DFT results

With r2SCAN meta-GGA, we obtain for ZnSbS (Pmn2_1, No. 31) an electronic density of states near the Fermi level (within about 0.2 eV) of 0.102 states/eV per atom, an unscreened plasma energy averaged over polarisation directions of 3.748 eV and a (ρλ)_avg over directions of 41.00 10⁻¹⁶ Ω m². Calculations on W3MoS5Se3 (P3m1, No. 156) (uniaxial [11-20] strain of +1.6%) with CHGNet 0.3.0+D3(BJ) (machine-learned potential) yield a wavenumber of the lowest-lying optical phonon at the Brillouin zone centre (negative if imaginary) of 11.74 cm⁻¹. With rVV10, we obtain for SbTeCl (C2/m, No. 12) a mean atomic volume of 31.7 Å^3/atom. Calculations on Ta2ZrAsP2 (Amm2) with optB88-vdW (remark: doubtful: it includes the strain energy of another functional's geometry) yield a formation energy of -0.86 eV atom⁻¹. With DFT-LDA, we obtain for Cs2MoF5 (P4/mmm, No. 123) (under biaxial strain of +0.75% in the (001) plane) (remark: not the ground state) a magnetization M of 0.38 μB per atom. With GGA-PBEsol, we obtain for Zn2TiGeO6 (R3, No. 146) a hole effective mass (harmonic mean over directions) of 2.717 m0, a Hill shear modulus of 95.53 GPa, a VRH Young's modulus of 248.3 GPa, a largest normal-mode wavenumber at the simulation cell's Brillouin-zone center of 744.3 cm⁻¹, a ZnTiO3–ZnGeO3 mixing energy (R3c endmembers as reference) of -5.723 meV atom⁻¹ and a Poisson's ratio (Hill) of 0.299. With PBE0, we obtain for GeS2 (P21/c) a calculated bandgap energy of 4.14 eV. In the lab, GeS2 (amorphous) shows an optical gap of 3.15 eV. Calculations on Rb2HfCl4Br2 (I4/mmm, No. 139) with GGA-PBEsol (remark: doubtful) yield a hole effective mass (harmonic mean over directions) of 1.311 m0. Calculations on YHfPtPd (F-43m, No. 216) with vdW-DF2 yield a wavenumber of the lowest-lying optical phonon at the Brillouin zone centre (negative if imaginary) of 49.95 cm⁻¹. With GGA-PBEsol, we obtain for HfTiAl6 (P-6m2, No. 187) a mean atomic volume of 16.2 Å^3/atom. Calculations on NbTi3Ge2 (I4mm) with r2SCAN+D3(BJ)-ATM yield an electronic density of states near the Fermi level (within about 0.2 eV) of 0.726 states/eV per atom. With HSE06+D3(BJ), we obtain for Ga2Te2S3 (C2/m, No. 12) a formation energy of -0.43 eV atom⁻¹. With BEEF-vdW, we obtain for Bi2O2Se (I4/mmm, No. 139) a mean atomic volume of 19.5 Å^3/atom. In the lab, it shows a volume of 18.49 Å³/atom (diffraction). With r2SCAN meta-GGA, we obtain for Ca2As2O7 (C2/m, No. 12) (fixed Ca2Ta2O7 cell) a ⟨d_NN⟩ of 1.831 Å and an avg. NN distance at the As site (4 neighbors) of 1.708 Å. With BEEF-vdW, we obtain for Mg3Sc4Rh (P4/mmm, No. 123) a formation energy of -0.27 eV atom⁻¹. Calculations on Cu2SnBr6 (R-3, No. 148) with DFT-LDA yield a stiffness matrix element C33 of 27.87 GPa, a stiffness matrix element C44 of 5.76 GPa and a Poisson's ratio (Hill) of 0.303. With GGA-PBEsol, we obtain for LiInTe2 (P-3m1) (remark: without LO-TO splitting) a maximum zone-center phonon frequency (no LO-TO splitting) of 249 cm⁻¹. Calculations on CsNbO3 (P4mm, No. 99) with OFR2 (remark: doubtful) yield a CBM effective mass of 0.50 m0. With r2SCAN meta-GGA, we obtain for Mg3Nb2O8 (C2/m, No. 12) (uniaxial [001] strain of -3%) a wavenumber of the lowest-lying optical phonon at the Brillouin zone centre (negative if imaginary) of 124.8 cm⁻¹. Calculations on AlGaS2Te (Cc, No. 9) with GGA-PBEsol yield a bulk modulus B_0 of 28 GPa. With GGA-PBEsol, we obtain for tetragonal TaNi3 (under biaxial strain of -3.6% in the (001) plane) (remark: without LO-TO splitting) a maximum zone-center phonon frequency (no LO-TO splitting) of 291 cm⁻¹. With HISS, we obtain for ε-Ag3Sn (Pmmn) (+0.75% uniaxial strain along [010]) an electronic density of states near the Fermi level (within about 0.2 eV) of 0.202 states/eV per atom, an elastic strain energy of 0.270 meV atom⁻¹ and a uniaxial stress (tension positive) of 0.633 GPa. With r2SCAN meta-GGA, we obtain for PdNi2Ge4 (R-3m, No. 166) (under biaxial strain of +3% in the (0001) plane) an electronic density of states near the Fermi level (within about 0.2 eV) of 0.331 states/eV per atom, an elastic strain energy of 21.38 meV atom⁻¹ and a mean in-plane stress σ_∥ (positive = tensile) of 7.112 GPa. Calculations on Cs4Li4Te3S (I4mm, No. 107) with PET-MAD-S 1.6 (machine-learned potential) (remark: without LO-TO splitting) yield a maximum zone-center phonon frequency (no LO-TO splitting) of 338 cm⁻¹. With HISS, we obtain for LiLuZn (P-62m, No. 189) an electronic density of states near the Fermi level (within about 0.2 eV) of 0.535 states/eV per atom. Calculations on Ra3SrSe4 (Cmmm) with r2SCAN meta-GGA (remark: doubtful) yield a hole effective mass (harmonic mean over directions) of 0.514 m0. With GGA-PBEsol, we obtain for CaAg3Ga (I4mm) a bulk modulus B_0 of 71 GPa. With r2SCAN meta-GGA, we obtain for B4P2AsSb (Pmm2) (at 10 GPa) a largest P–ligand distance in the first coordination shell of 1.977 Å and a volumetric change of -6.014 %. With GGA-PBEsol, we obtain for Rb2ZrCl2Br4 (C2/m, No. 12) (uniaxial [010] strain of -1%) an average ε_∞ of 3.520 and a directionally averaged long-wavelength refractive index of 1.876. Calculations on Ga5AlN4Sb2 (Pmm2, No. 25) with r2SCAN meta-GGA yield an electronic density of states near the Fermi level (within about 0.4 eV) of 0.132 states/eV per atom. Calculations on SnGe7C4 (P3m1, No. 156) (uniaxial [11-20] strain of -0.5%) with LAK yield an electronic density of states near the Fermi level (within about 0.4 eV) of 0.128 states/eV per atom. Calculations on Ag3SbS2Se2 (C2) with PBEsol+D3(BJ) (remark: doubtful: it includes the strain energy of another functional's geometry) yield a formation energy of -0.02 eV atom⁻¹.